Simulation summary

The point defect Zn_Pd (12-fold site) in CdPd5As (P4/mmm, No. 123) (doped with 20% zinc) was studied in r²SCAN, where its near-Fermi-level density of states (DOS, window half-width ≈ 0.4 eV) equals 0.334 states/eV per atom.
Within PBE, the (11-20) TaZrN2 surface (P-6m2, No. 187) (slab thickness = 7.7 Å) is found to have a surface energy per unit area of 2.32 J/m2.
Within revPBE, the (001) eta-Sn4Au surface (Ccce, No. 68) (slab thickness = 6.7 Å) is found to have a surface energy per unit area of 0.43 J/m2.
Within optB88-vdW, the point defect Sb_Sn in SnTiS2Te2 (P3m1, No. 156) (on 1 of 4 sublattice sites) is found to have a near-Fermi-level density of states (DOS, window half-width ≈ 0.4 eV) of 0.434 states/eV per atom.
ZnHgSSe (P3m1, No. 156) was studied in Stillinger-Weber (force field), where its volume per atom equals 23.8 Å^3/atom.
Within PBEsol, a nanosheet of InBi2SbS2Te4 (remark: doubtful) is found to have an EA of 4.46 eV.
Sb substituting for S in LaCuOS (P4/nmm) (1 in 8) was studied in PBE, where its lattice parameter a equals 4.022 Å, its c equals 8.681 Å, its average of the 4 shortest interatomic distances from the doping site equals 2.584 Å and its per-atom volume change ΔV/V0 equals 2.850 %.
Within PBEsol, the (010) ordered Sc0.5In0.5N surface (C2/m, No. 12) (slab thickness = 4.9 Å) is found to have a surface energy per unit area of 2.40 J/m2.
Within HSE03, the (100) GeSc2Se2Te2 surface (Imm2, No. 44) (slab thickness = 5.7 Å) is found to have an EA of 3.82 eV.
Within PET-OMAD-S (machine-learned potential), CdMg2ZnS3Se (Cm) is found to have a transverse elastic wave velocity in the polycrystal of 2.283 km s⁻¹ and a Debye temperature derived from elastic moduli of 268.9 K.
Within PBE, SnSi5C6 (P3m1, No. 156) is found to have a lattice parameter a of 3.182 Å and a c of 15.70 Å.
Within revPBE, L10 MnGa (P4/mmm) is found to have a net magnetization of 1.25 Bohr magnetons per atom.
the (001) rutile hafnium(IV) oxide surface (slab thickness = 4.8 Å) was studied in MACE-MPA-0 (machine-learned potential), where its surface energy per unit area equals 2.24 J/m2.
Cs2H2SeSO8 (Pc, No. 7) was studied in SevenNet-0 (machine-learned potential), where its polycrystalline shear modulus in the Voigt-Reuss-Hill approximation equals 5.38 GPa, its VRH-averaged elastic modulus E equals 14.18 GPa, its largest normal-mode wavenumber at the simulation cell's Brillouin-zone center equals 2674 1/cm, its ΔH_mix relative to CsHSO4 (P21/c) and CsHSeO4 (P21/c) equals 1.620 meV per atom, its VRH Poisson's ratio equals 0.319 and its longitudinal wave velocity of the polycrystalline aggregate equals 2.491 km s⁻¹.
A vanadium-on-Ti substitution in BaTiO3 (barium metatitanate) (Pm-3m, No. 221) (doped with 25% vanadium) was studied in LDA (remark: doubtful: the moment doesn't fit the electron count, so bands are partly filled on this k-mesh), where its total magnetic moment per cell equals 0.624 Bohr magnetons and its max. atomic spin moment ms equals 0.399 Bohr magnetons.
Within PBEsol, a neutral Na vacancy in Na2LiN3O6 (Cm) (24-atom cell) is found to have a theoretical maximum gap around the Fermi energy of 1.547 eV and a theoretical energy separation between the highest filled and lowest empty states of 0.233 eV.
ZnYAsO (P4/nmm, No. 129) was studied in AM05, where its theoretical minimum vertical band gap equals 1.159 eV. In the lab, it shows a band gap of 1.9 eV (optical).
Ni2Au (C2/m) was studied in MACE-MPA-0 (machine-learned potential), where its polycrystalline shear modulus in the Voigt-Reuss-Hill approximation equals 52.17 GPa and its VRH-averaged elastic modulus E equals 140.9 GPa.
Within HSEsol, a nanosheet of BiSbTa2Se8 (remark: doubtful: the step to a band edge, which was taken from another method's bands, may not hold here) is found to have a theoretical band-gap energy of 0.00 eV.
The (100) surface of Au (I4/mmm) (8.5 Å film) was studied in LDA, where its theoretical band-gap energy equals 0.00 eV. Experimentally, bulk Au (Fm-3m) has a band gap of 0 eV (a metal, no gap).
Within PBE+D3(BJ), InGaSe2 (P-3m1) is found to have a heat of formation of -0.49 eV atom⁻¹.
Within AM05, a film with its surfaces parallel to the (001) planes of TiSi (titanium monosilicide) (ca. 10 Å thick, outermost silicon exchanged for aluminum) is found to have a workfunction of 3.90 eV.
Within SevenNet-0 (machine-learned potential), HfZr5Au2Ag (Fmm2) is found to have a heat of formation of -0.32 eV atom⁻¹.
Within PET-OMat-S+D3(BJ) (machine-learned potential), ordered HgTe0.75Se0.25 (P-43m, No. 215) is found to have a transverse elastic wave velocity in the polycrystal of 1.289 km s⁻¹ and a Debye temperature derived from elastic moduli of 133.5 K.